Calculated properties

Task: estimate the MACE-MPA-0 (machine-learned potential) result for Cu2CdSnSe2S2 (Fmm2, No. 42).
Answer: V/N 23.5 Å³/atom

Task: estimate the BLYP+SOC result for OsPt5 (Cmmm, No. 65).
Answer: calculated energy gap 0.00 eV

Task: estimate the MS-PBEl result for Ga3NAs2 (I-4m2, No. 119) ((001)-plane biaxial strain: +1.5%).
Answer: strain energy per atom 3.309 meV per atom and half-trace of the in-plane stress tensor (compression negative) 1.687 GPa

Q: What does PET-MAD-S 1.6 (machine-learned potential) give for MgZn4Se5 (R3m, No. 160)?
A: The K0 is 57 GPa.

Q: What does DFT (LDA) give for Sn2Cd2SeTe3 (R3m, No. 160) (cell parameters taken from Sn2Ge2SeTe3)?
A: The calculated energy gap is 0.00 eV.

Q: What does DFT-r2SCAN give for In5Al3Sb8 (Cm, No. 8)?
A: The hole effective mass mh* harmonically averaged over directions is 0.108 m_0.

Task: estimate the MACE-MPA-0 (machine-learned potential) result for Ta2V2CN3 (Pm, No. 6).
Answer: E_f -0.79 eV atom⁻¹

Q: What does DD-r2SCANH give for scheelite-type ScVO4 ((001)-plane biaxial strain: -1.5%)?
A: The calculated energy gap is 4.43 eV.
Experiment gives unstrained ScVO4 (I41/amd) an optical gap of 3.49 eV (77 K, lowest band of the luminescence excitation spectrum).